Simulation summary

When the (041) face of orthorhombic TiTe5 (No. 63) is calculated with r2SCAN+rVV10, the E_surf is 0.25 J/m².
When monoclinic Li3Sn4Se8 (No. 12) is calculated with r2SCAN+rVV10, the shear elastic modulus is 28 GPa and the tensile modulus is 70 GPa.
When monoclinic Cd3Te2Se (No. 9) (temperature: 600, bands: hse06, carriers: holes, doping: 19) is calculated with r2SCAN's bands fitted to HSE06's (with spin-orbit coupling), the SOC-included HSE06 gap of the input bands is 1.23 eV.
When cubic Sc3CBi (No. 221) is calculated with DFT-r2SCAN, the density is 6.23 g/cm³, the energy above the convex hull of competing phases is -6 meV/atom, the cohesive energy per atom is 5.16 eV per atom and the density of states at the Fermi energy is 0.63 per eV per atom.
We ran DFT-r2SCAN on orthorhombic Ta2S (No. 57) and found that its shear elastic modulus is 79 GPa and its tensile modulus is 202 GPa.
When orthorhombic CsCeSiSe4 (No. 19) is calculated with DFT-HSE06, the computed band gap E_g is 3.14 eV.
When the (311) face of cubic BaSrInSbO6 (No. 216) is calculated with DFT-r2SCAN (remark: may be polar), the E_surf is 1.35 J/m².
When the (110) face of cubic Fe9Co7 (No. 221) is calculated with DFT-r2SCAN, the E_surf is 2.71 J/m².
When monoclinic Zr5Re (No. 12) is calculated with Meep, on r2SCAN, the wire grid polarizer contrast ratio at 193 nm is 13.8 dB and the 193 nm transmittance as a wire-grid polarizer is 32 %.
We ran DFT-r2SCAN on YAlC (Cmcm) and found that its atomic volume is 16.4 Å³/atom.
When SrZrO3 (Pnma) is calculated with r2SCANh, the computed band gap E_g is 5.16 eV.
When orthorhombic V5O6(BO3) (No. 36) is calculated with r2SCAN+U, the density is 3.50 g/cm³ and the energy above the convex hull of competing phases is 83 meV/atom.
When MgGa2GeN4 (I-42m) is calculated with G0W0@r2SCAN, the computed E_g,dir − E_g (G0W0, no excitonic effects) is 0.00 eV.
We ran Boltzmann equation in the hybrid HSE06 on geikielite (MgTiO3) and found that its coherence (tunnelling) conductivity normalised to total κ_L at 300 K (HSE06 + BTE) is 5.21 %, its max-to-min anisotropy ratio of the phonon thermal conductivity at 300 K from HSE06 BTE calculations is 1.10, its min. principal κ_L (300 K, BTE, HSE06) is 10.48 W/(m·K), its mean frequency-normalised phonon linewidth at 300 K from HSE06 Boltzmann transport is 1.92 % and its orientation-averaged phonon thermal conductivity at 300 K calculated with the HSE06 hybrid functional is 11.14 W/(m·K). When MgTiO3 (R-3) is measured, the thermal conductivity is 6.7 W/(m K) (ceramic, 298 K, 1.7% porosity).
We ran DFT-r2SCAN on the (010) face of orthorhombic Sc3ZrN4 (No. 65) and found that its E_surf is 1.47 J/m².
We ran DFT-r2SCAN on tetragonal Hf2W3Re2 (No. 139) and found that its magnetic moment is 0.00 Bohr magnetons per atom.
We ran DFT-r2SCAN on the (201) face of orthorhombic ScPtGe (No. 62) and found that its work function Φ is 3.85 eV.
We ran DFT-r2SCAN on cubic BaSrHfZrO6 (No. 216) and found that its density is 6.80 g/cm³, its energy above the convex hull of competing phases is 26 meV/atom and its cohesive energy per atom is 6.89 eV per atom.
When cubic HfPdCuIn (No. 216) is calculated with r2SCAN+rVV10, the bulk modulus B is 154 GPa.
We ran DFT-r2SCAN on the (111) face of tetragonal Sr2CuGa7 (No. 99) and found that its E_surf is 0.88 J/m².
When the (10-10) surface of Y2Co17 (R-3m) is calculated with DFT-r2SCAN, the work function Φ is 4.06 eV.
We ran DFT-PBEsol on MnP-type MoAs and found that its bulk modulus B is 192 GPa.
When TaNb2Al (Cmmm) is calculated with DFT-r2SCAN, the density is 9.35 g/cm³, the energy above the convex hull of competing phases is 103 meV/atom, the cohesive energy per atom is 6.26 eV per atom and the density of states at the Fermi energy is 0.87 per eV per atom.
When rhombohedral Bi6WO12 (No. 148) is calculated with DFT-HSE06 (remark: without LO-TO splitting), the highest optical phonon frequency at Γ is 843 cm^-1.
When cubic LiNpRh2 (No. 225) is calculated with r2SCAN, with independent particles, the film extinction coefficient at 365 nm is 2.89 and the film refractive index at 365 nm is 2.69.
We ran r2SCAN with the coupling to phonons on monoclinic Sc5O7 (No. 12) and found that its Sommerfeld constant from r2SCAN with any spin-orbit coupling correction included is 4.30 mJ/(mol K²).
We ran r2SCAN+rVV10 on tetragonal Cd2SnSiAs4 (No. 82) and found that its density is 5.41 g/cm³, its energy above the convex hull of competing phases is 2 meV/atom and its cohesive energy per atom is 3.08 eV per atom.
We ran HSE06, on the structure from r2SCANh, of the electrons alone, at long wavelengths on orthorhombic CsSbTeO6 (No. 74) and found that its refractive index n (HSE06) is 1.850 and its birefringence at the HSE06 level is 0.005.
We ran Boltzmann equation in PET-MAD, on a structure that the potential relaxed and DFT didn't on cubic Cu3TaSe4 (No. 215) (temperature: 300) and found that its relative weight of the Wigner coherence term in κ_lat at 300 K (BTE with an ML interatomic potential) is 1.59 %, its Γ_4ph/Γ_total of heat-carrying modes (300 K, BTE, ML potential) is 16.0 %, its Λ_50 at 300 K (phonon BTE, MLIP) is 189.4 nm, its phonon thermal conductivity along a at 300 K from the BTE with MLIP force constants is 5.84 W/(m·K), its BTE-calculated LTC along the b axis at 300 K using a machine-learning force field (MLFF) is 5.84 W/(m·K) and its lattice thermal conductivity along [001] at 300 K obtained by solving the BTE with MLIP force constants is 5.84 W/(m·K).
When TiP-type ZrAs (No. 194) is calculated with DFT-r2SCAN, the heat of formation is -1.33 eV per atom.
When the (201) surface of Sc4Se3S (Cmmm) is calculated with DFT-PBEsol, the E_surf is 0.56 J/m².
We ran r2SCAN0 on LiF (Fm-3m) and found that its heat of formation is -3.25 eV per atom. Measurements on it find a formation enthalpy of -616.9 kJ/mol (298 K, NIST-JANAF thermochemical tables).